Computed values

Q: What does r²SCAN0 give for cubic perovskite NbKO3?
A: The lattice parameter a is 3.966 Å.
Experiment gives it a = 4.02 Å (E2_1 (perovskite type), listed as cubic, diffraction).

Q: What does HSE06 give for Cs2AgSbCl6 double perovskite in Fm-3m?
A: The lattice parameter a is 10.799 Å.
Experimentally, it has a = 10.713 Å (powder X-ray diffraction).